Simulation summary

Q: What does DFT-PBEsol give for orthorhombic IrCo2Ni in Pmm2?
A: The magnetic moment per atom is 1.14 μ_B/atom.

Task: estimate the DFT-PBEsol result for monoclinic CrPdOSe in Pm (ε_[100] = +1.5%, uniaxial).
Answer: magnetic moment per atom 0.00 μ_B/atom

Experimentally, PtS (P42/mmc) has a = 3.47, c = 6.109 Å (tetragonal) and a density of 10.04 g/cm³ (cooperite, tetragonal).
Q: What does DFT-PBEsol give for PtS in P42/mmc?
A: The lattice parameter along the a axis is 3.475 angstrom, the lattice constant c is 6.067 angstrom, the density ρ is 10.29 g/cm³, the mean distance to the closest neighbouring atom is 2.306 angstrom, the minimum first-shell coordination distance d_min of Pt is 2.306 angstrom and the maximum first-shell Pt–neighbour separation r_max is 2.306 angstrom.

Task: estimate the DFT-PBE result for orthorhombic SmCr2GeC in Cmcm.
Answer: atomic volume 14.9 Å^3/atom

Measurements on V2O5 (Pmmn) find a smallest direct gap of 2.3 eV (powder, diffuse reflectance).
Q: What does DFT-HSE06 give for B-vanadia?
A: The calculated lowest direct bandgap is 2.691 eV.

Task: estimate the optB88-vdW result for WSSe in R3m.
Answer: atomic volume 19.9 Å^3/atom

Q: What does DFT (LDA) give for an ultrathin sheet of ZrTiBi2Br2?
A: The workfunction is 4.73 eV.

Task: estimate the HSE06@PBE result for a sheet of Pt4SeS7 (remark: doubtful).
Answer: electron affinity (EA) 4.41 eV